{"compound": "InTe", "space_group": "Fm-3m", "method": "GGA-PBEsol", "volume per atom [Å^3/atom]": 29.2, "experiment": "volume = 29.22 Å³/atom (diffraction)"}
{"compound": "Pb5Ge3O11", "space_group": "P3, #143", "method": "HSE06+D3", "volume per atom [Å^3/atom]": 16.7, "experiment": "volume = 16.76 Å³/atom (diffraction)"}
{"compound": "Ag8SiS6", "space_group": "Pna2_1, #33", "method": "vdW-DF2", "remark": "it relaxed far from the starting structure", "volume per atom [Å^3/atom]": 23.0, "experiment": "volume = 19.59 Å³/atom (diffraction)"}
{"compound": "eta-AuSn4", "space_group": "Ccce", "method": "PBE0", "volume per atom [Å^3/atom]": 25.4, "experiment": "AuSn4 (Aea2): volume = 24.84 Å³/atom (diffraction)"}
{"compound": "IrSe2", "space_group": "Pnma, #62", "method": "r2SCAN+D4", "volume per atom [Å^3/atom]": 19.6, "experiment": "volume = 19.35 Å³/atom (diffraction)"}
{"compound": "WCl4", "space_group": "C2/m, #12", "method": "r2SCAN+D4", "volume per atom [Å^3/atom]": 23.5}
{"compound": "pyrite-type OsSe2", "method": "r²SCAN", "volume per atom [Å^3/atom]": 17.8, "experiment": "volume = 17.52 Å³/atom (diffraction)"}
{"compound": "Rb3Ta2AsS11", "space_group": "Cc", "method": "AM05", "volume per atom [Å^3/atom]": 27.7, "experiment": "volume = 25.67 Å³/atom (100 K, diffraction)"}
{"compound": "TiOCl", "space_group": "Pmmn", "method": "HSE06+D3", "volume per atom [Å^3/atom]": 16.5, "experiment": "volume = 17.14 Å³/atom (diffraction)"}
{"compound": "InYBa2Te5", "space_group": "Cmc2_1, #36", "method": "vdW-DF2", "volume per atom [Å^3/atom]": 40.4, "experiment": "volume = 35.49 Å³/atom (153 K, diffraction)"}
{"compound": "rock salt RbI", "method": "PET-MAD (a learned potential that was trained on r2SCAN), at its own relaxed structure and not DFT's", "volume per atom [Å^3/atom]": 50.5, "experiment": "volume = 49.21 Å³/atom (diffraction)"}
{"compound": "cubic SnCsCl3", "space_group": "Pm-3m, #221", "method": "vdW-DF2", "volume per atom [Å^3/atom]": 37.1, "experiment": "volume = 33.35 Å³/atom (diffraction)"}
{"compound": "strontiofluorite (SrF2)", "system": "geometry optimized with r2SCAN", "method": "AFQMC", "remark": "in a supercell of 6 atoms, carried to the infinite crystal by the RPA", "volume per atom [Å^3/atom]": 16.2, "experiment": "volume = 15.54 Å³/atom (diffraction)"}
{"compound": "LaB4", "space_group": "P4/mbm", "method": "vdW-DF3-opt2", "volume per atom [Å^3/atom]": 11.1, "experiment": "volume = 11.21 Å³/atom (diffraction)"}
{"compound": "tetragonal Heusler SnFeRh2", "method": "PBE+D3", "volume per atom [Å^3/atom]": 14.8}
{"compound": "L10 RhTi", "method": "r²SCAN", "volume per atom [Å^3/atom]": 14.7, "experiment": "volume = 14.60 Å³/atom (diffraction)"}
{"compound": "Co3YB2", "space_group": "P6/mmm, #191", "method": "GGA-PBE", "volume per atom [Å^3/atom]": 10.9, "experiment": "volume = 11.11 Å³/atom (diffraction)"}
{"compound": "β-FeSe", "space_group": "P4/nmm, #129", "method": "r2SCAN+rVV10", "volume per atom [Å^3/atom]": 21.0, "experiment": "volume = 19.65 Å³/atom (293 K, diffraction)"}
{"compound": "WCeO4Cl", "space_group": "Pc, #7", "method": "HSE", "volume per atom [Å^3/atom]": 16.0, "experiment": "volume = 15.78 Å³/atom (298 K, diffraction)"}
{"compound": "β-Na2S2", "space_group": "P63/mmc", "method": "revTPSS", "volume per atom [Å^3/atom]": 22.4, "experiment": "Na2S2 (R-3m): volume = 26.23 Å³/atom (diffraction)"}
{"compound": "In3CuK2Se6", "space_group": "C2/c, #15", "method": "r2SCAN0", "volume per atom [Å^3/atom]": 29.2, "experiment": "volume = 28.88 Å³/atom (293 K, diffraction)"}
{"compound": "RhPb", "space_group": "P6/mmm", "method": "HSE", "volume per atom [Å^3/atom]": 20.6, "experiment": "volume = 20.61 Å³/atom (diffraction)"}
{"compound": "PbCsI2Br", "space_group": "Pnma, #62", "method": "optB86b-vdW", "volume per atom [Å^3/atom]": 44.5, "experiment": "PbCsI2Br (P21/m): volume = 48.16 Å³/atom (295 K, diffraction)"}
{"compound": "hemimorphite (Zn4Si2O7(OH)2·H2O)", "method": "r2SCAN+D4", "volume per atom [Å^3/atom]": 11.4, "experiment": "volume = 11.46 Å³/atom (70 K, diffraction)"}